crystal  symmetry  system  functional  result  measured
AgAlS2  P-4m2  at 0.5 GPa  r2SCANh  calculated smallest direct gap 2.779 eV  AgAlS2 (I-42d) at ambient pressure: band gap = 3.13 eV (single crystal, room-temperature gap)
Al3P2Sb  P3m1  -  PET-OMAD-S+D3(BJ) (machine-learned potential)  mean lattice thermal conductivity at 300 K 24.16 W/(m K); lattice thermal conductivity across the c axis at 300 K 28.96 W/(m K); lattice thermal conductivity along the c axis at 300 K 14.55 W/(m K); mean lattice thermal conductivity at 300 K with a single isotope of each element 24.36 W/(m K)  -